First-principles data

formula, symmetry, case, experiment, functional, remark, result
InGaS2, R3m, "neutral Ga-on-In antisite, 28-atom cell", -, HSE06@PBE, -, calculated widest band gap in the vicinity of the Fermi level 1.758 eV; calculated ε(lowest unoccupied) − ε(highest occupied) 1.758 eV
YAl2InN4, No. 47, -, -, DFT-PBEsol, -, average distance from Al to its 6 nearest neighbors 2.244 Å
Pt2GeSi, No. 26, -, -, DFT-PBE, -, lattice parameter a 3.699 Å; b-axis lattice constant 6.093 Å; c 5.739 Å
LaFeSi, P4/nmm, "neutral La vacancy, 24-atom cell, from the pure elements", -, LAK, doubtful: it includes the strain energy of another functional's geometry, defect formation energy 2.7 eV
Hf2Zr2TiN5, Immm, -, -, PET-OMat-S (machine-learned potential), -, formation enthalpy -1.8 eV per atom
WSSe, No. 160, "atomically thin sheet, 3-layer slab", -, DFT (LDA), doubtful, VBM depth below vacuum 4.1 eV
Zr2CN, No. 123, -, -, DFT-r2SCAN, -, volume 13 A^3/atom
TiPt3, -, "film, in (111) orientation,, approximately 9 Å thick, with Pd on the outermost Pt sites", -, DFT-PBEsol, -, average nearest-neighbor distance ⟨d_NN⟩ 2.604 Å; thickness t measured between outermost atomic centres 6.750 Å; nearest-neighbour distance from a substitution site to the rest of the slab 2.599 Å
InI, Cmcm, "(001) surface, 9.3 Å film", -, DFT-PBEsol, -, VBM depth below vacuum 5.2 eV
coesite (SiO2), No. 15, "Al atom occupying a Si lattice site (site 1 of 2), 1 out of 8", undoped SiO2 (amorphous): band gap = 9.1 eV, B3LYP, -, calculated widest band gap in the vicinity of the Fermi level 6.592 eV; calculated ε(lowest unoccupied) − ε(highest occupied) 0.000 eV; net spin magnetization integrated over the cell 1 μ_B; highest spin magnetic moment among all atomic sites 0.220 μ_B
Si5Ge3, P-43m, -, -, Tersoff (force field), -, transverse sound velocity v_t of the polycrystalline aggregate 3.955 km/s; Debye temperature from elastic constants 473.7 K
Pt3Pd2, No. 166, "(10-11) surface, film thickness 4.8 Å", -, DFT-PBEsol, "doubtful: the average over energy may be far from the value at the Fermi level itself, and can even change the other way", electronic density of states near the Fermi level (within about 0.2 eV) 1.808 states/eV per atom
Cu2O, No. 224, "(111) surface, film thickness 9.9 Å", -, PBE+U, -, surface energy 0.8 J/m^2
PtNiGeSi, Pmc21, "(010) surface, 17.7 Å film", -, DFT-PBEsol, -, surface energy 2.0 J/m^2
WGe, No. 198, "P atom occupying a Ge lattice site, P doping level: 6.25%", -, DFT-r2SCAN, -, lattice parameter a 4.963 Å; average bond length at the dopant site (13 nearest neighbors) 2.825 Å; volume change per atom -0.441 %
AgCuSnSe3, No. 8, "(010) surface, film thickness 8.3 Å", -, DFT-PBE, doubtful: the gap is so narrow that the bands may be crossed or inverted, calculated direct band gap 0.103 eV
Rb6PAs, P-6m2, -, -, DFT-PBE, -, lattice parameter a 6.115 Å; c 10.77 Å
InGaAlP3, No. 156, "(11-20) surface, film thickness 4.0 Å", -, DFT (LDA), doubtful: it includes the strain energy of another functional's geometry, surface energy 0.8 J/m^2
LiRhAl2, Fm-3m, "neutral Al-on-Rh antisite, 32-atom cell, from the pure elements", -, LAK, doubtful: it includes the strain energy of another functional's geometry, defect formation energy 2.1 eV
NbNO, No. 12, -, NbNO (P21/c): volume = 10.65 Å³/atom (diffraction), vdW-DF-cx, -, volume 14 A^3/atom
ThTiB4, No. 65, -, -, DFT-r2SCAN, -, lattice parameter a 7.592 Å; b-axis lattice constant 9.723 Å; c 3.715 Å
SrMgF4, No. 123, -, "SrMgF4 (P21): volume = 13.31 Å³/atom (298 K, diffraction)", SevenNet-0 (machine-learned potential), -, volume 13 A^3/atom
Na2TiMoO6, R3, -, -, DFT-PBEsol, -, m_e* 1.09 mₑ
SrMg2Sb2, P-3m1, "Al substituting for Mg, 1 in 12", -, DFT-r2SCAN, -, substitutional energy 1.8 eV